Computed values

Compound  Space group  Case  Method  Result  lab value
tricalcium disilicate (Ca₃Si₂O₇)  #46  -  r2SCAN  volume per atom 13.3 Å^3/atom  volume 13.29 Å³/atom (diffraction)
hexagonal niobium diboride  -  -  PBEsol  ω_log 33.0 meV; clean-limit London penetration depth 30 nm; clean-limit coherence length 80 nm; relative width of the superconducting gap distribution on the Fermi surface 50 %; λ⟨ω²⟩ 1462 meV²  -
Sr₃InRhO₆  #167  -  r2SCAN+rVV10  net magnetic moment μ 0.00 μ_B/atom  -
monoclinic iron germanide  -  (311) facet  r2SCAN  E_vac − EF 4.41 eV  -
Ca2CdSe3  Cc  -  ensemble Monte Carlo (on r2SCAN's valleys corrected by HSE06)  average electron transit velocity for the first 50 nm traveled in a 100 kV/cm field 1.17 10⁷ cm/s; electron drift velocity at 100 kV/cm 1.18 10⁷ cm/s  -
Al₂SiSe  #122  -  Boltzmann equation in r2SCAN  r2SCAN BTE coherent share of κ_lat at 300 K 0.79 %; κph anisotropy (most conductive over least conductive direction) at T = 300 K in r2SCAN 1.06; minimum over directions of the r2SCAN lattice thermal conductivity (LTC) at 300 K 17.38 W/m-K; mean fractional phonon linewidth ⟨Γ/ω⟩ at T = 300 K from r²SCAN 0.8 %; Tr(κL)/3 at 300 K from DFT (r2SCAN) and the Boltzmann transport equation 18.04 W/m-K  -
SrGa₂As₂  #10  -  r2SCAN  r2SCAN Boltzmann-transport lattice thermal conductivity κl along the best-conducting direction at 300 K 5.77 W/m-K  -
SnGeS₃  #14  -  DD-RSH-CAM with spin-orbit coupling  calculated bandgap energy 2.45 eV  band gap 2.23 eV
double perovskite Ba₂YSbO₆  -  -  r2SCAN  volume per atom 15.0 Å^3/atom  -
Ba₃Ge₂N₂  #11  -  r2SCAN, with independent particles  film extinction coefficient at 248 nm 1.43; film n at 248 nm 2.02  -
ordered ZnTe₀.₈₇₅S₀.₁₂₅  #216  -  r2SCAN  calculated Kane energy at the minimum direct band gap 3.29 eV  -
Dy₂CO  #166  -  r2SCAN  bulk modulus B0 143 GPa  -